Compound  Symmetry  Case  Method  Result  experiment
ordered In0.5Al1.5O3  R3  -  r2SCAN  energy of formation -2.94 eV per atom  -
LiSbO2  Pmma  (001) plane strained biaxially by +1%  TPSS  computed band gap 1.66 eV  -
Co3NiAl4  R3  -1% [11-20] uniaxial strain  PBE  mean transverse strain 0.328 %  -
Zn3SeTe2  Immm  -  PET-OMat-S (machine-learned potential)  volume 22.6 Å³ per atom  -
Pd  Cmcm  -  AM05  density of states within about 0.2 eV of the Fermi level 1.643 states/eV per atom; mean Fermi velocity 3.177 10⁵ m/s; energy relative to the I4/mmm structure 130.6 meV/atom  -
ZrMoC2  R-3m  -  CHGNet 0.3.0 (machine-learned potential)  volume 11.6 Å³ per atom  -
TiMo2SnSe8  C2/m  -3% [001] uniaxial strain  PBE  density of states within about 0.4 eV of the Fermi level 0.502 states/eV per atom  -
tetragonal BaTiO3  P4mm  -  TPSS  volume 13.0 Å³ per atom  volume 12.86 Å³/atom (diffraction)
HfGeO4  P-421m  -  PBE  computed smallest direct gap 2.287 eV  -
Ag3Zn3Ge2  Pmm2  (001) plane strained biaxially by +0.8%  PBE  volume 17.3 Å³ per atom  -
LuCr4Si8  I4/mmm  -  PBE  volume 13.2 Å³ per atom  -
IrCu  Pm-3m  -  PET-OMat-S (machine-learned potential)  energy of formation 0.31 eV per atom  -